Calculated properties

PW91 run on (111)-oriented L12 Ni₃Fe surface, 4.0 Å film finished: mean density of states in a window of roughly ±0.2 eV centred on EF = 1.076 states/eV per atom, largest on-site spin moment = 2.850 Bohr magnetons
rev-vdW-DF2 run on monoclinic Mo₂ReS₃Se₃ (Cm), nanosheet, 1 layer finished: mean density of states in a window of roughly ±0.2 eV centred on EF = 0.726 states/eV per atom
PBEsol run on (11-20)-oriented rhombohedral TlAuP₂ surface (R3m), 6.1 Å film finished: mean density of states in a window of roughly ±0.2 eV centred on EF = 0.353 states/eV per atom
LDA run on L21 MnNi₂Ge finished: mean density of states in a window of roughly ±0.2 eV centred on EF = 0.636 states/eV per atom, average band velocity magnitude at EF = 4.163 10⁵ m/s, spin polarization P close to the Fermi level = -24.01 %, largest on-site spin moment = 3.583 Bohr magnetons
RPBE run on (0001)-oriented hexagonal close-packed Na surface, 15.5 Å film finished: mean density of states in a window of roughly ±0.2 eV centred on EF = 0.494 states/eV per atom
rSCAN run on (001)-oriented alpha-Ga surface, 9.0 Å film finished: mean density of states in a window of roughly ±0.2 eV centred on EF = 0.237 states/eV per atom
r2SCAN run on η-AuSn₄ (Ccce) finished: mean density of states in a window of roughly ±0.2 eV centred on EF = 0.397 states/eV per atom
PBE run on (100)-oriented orthorhombic AgCuNiSn surface (Pmn2₁), 4.5 Å film finished: mean density of states in a window of roughly ±0.2 eV centred on EF = 0.554 states/eV per atom
PBEsol run on layered perovskite Sr₂VO₄ finished: mean density of states in a window of roughly ±0.2 eV centred on EF = 0.326 states/eV per atom, spin polarization P close to the Fermi level = 82.58 %, largest on-site spin moment = 0.740 Bohr magnetons
PBEsol run on (10-10)-oriented hexagonal PtVSi surface (P6₃/mmc), 3.6 Å film finished: mean density of states in a window of roughly ±0.2 eV centred on EF = 1.093 states/eV per atom, largest on-site spin moment = 0.000 Bohr magnetons
LDA run on monoclinic W₂MoSi₆ (C2/m) finished: mean density of states in a window of roughly ±0.2 eV centred on EF = 0.087 states/eV per atom
LDA run on (001)-oriented Cu2Sb-type MnAlGe surface (P4/nmm), 11.7 Å film finished: mean density of states in a window of roughly ±0.2 eV centred on EF = 0.712 states/eV per atom, spin polarization P close to the Fermi level = -29.36 %, largest on-site spin moment = 1.823 Bohr magnetons
PBEsol run on (100)-oriented tetragonal LaIr₂Si₂ surface (P4/nmm), 4.2 Å film finished: mean density of states in a window of roughly ±0.2 eV centred on EF = 0.557 states/eV per atom
PBEsol run on trigonal Hf₂Zr₂CN₃ (P-3m1) finished: mean density of states in a window of roughly ±0.2 eV centred on EF = 0.273 states/eV per atom, Hill shear modulus = 163.0 GPa, E_VRH = 405.3 GPa, elastic stiffness coefficient c11 = 508.0 GPa, elastic stiffness coefficient c12 = 156.2 GPa, elastic stiffness coefficient c13 = 119.3 GPa
PBE run on (001)-oriented tetragonal In₂Ga surface (I4/mmm), 6.3 Å film finished: mean density of states in a window of roughly ±0.2 eV centred on EF = 0.577 states/eV per atom
PBEsol run on (001)-oriented orthorhombic Nb₃CN₂ surface (Immm), 9.4 Å film finished: mean density of states in a window of roughly ±0.2 eV centred on EF = 0.470 states/eV per atom
PBEsol run on cubic Mn₃Ge (Pm-3m) finished: mean density of states in a window of roughly ±0.2 eV centred on EF = 1.109 states/eV per atom, average band velocity magnitude at EF = 1.899 10⁵ m/s, spin polarization P close to the Fermi level = 62.28 %, largest on-site spin moment = 1.669 Bohr magnetons [measured: Mn3Ge (P63/mmc): ordered moment 2.5 μB (for Mn, roughly, at 100 K, by neutron diffraction, on a powder)]
PBE run on (100)-oriented B27 TiSi surface, 9.8 Å film finished: mean density of states in a window of roughly ±0.2 eV centred on EF = 0.590 states/eV per atom
LDA run on (001)-oriented orthorhombic RuAs surface (Pnma), 9.5 Å film finished: mean density of states in a window of roughly ±0.2 eV centred on EF = 0.769 states/eV per atom
LDA run on RuCo₂, (100) slab, about 9 Å thick ({10-12} on the underlying hexagonal axes), with Rh for the outermost Co finished: mean density of states in a window of roughly ±0.2 eV centred on EF = 1.502 states/eV per atom, spin polarization P close to the Fermi level = -10.83 %, largest on-site spin moment = 1.349 Bohr magnetons
LDA run on monoclinic TaSnSe₄ (P2/m), nanosheet, 2 layers (remark: doubtful: the cells may differ in a second way, such as a distortion that only some of them made, so their differences needn't come from the stated change) finished: mean density of states in a window of roughly ±0.2 eV centred on EF = 0.402 states/eV per atom
r2SCAN run on (111)-oriented B32 LiZn surface, 14.0 Å film (remark: doubtful) finished: mean density of states in a window of roughly ±0.2 eV centred on EF = 0.328 states/eV per atom
PBEsol run on (111)-oriented fluorite-type CoSi₂ surface (Fm-3m), 15.3 Å film finished: mean density of states in a window of roughly ±0.2 eV centred on EF = 0.475 states/eV per atom
PBE run on AuGe₂, (311) slab, about 8 Å thick (remark: doubtful) finished: mean density of states in a window of roughly ±0.2 eV centred on EF = 0.382 states/eV per atom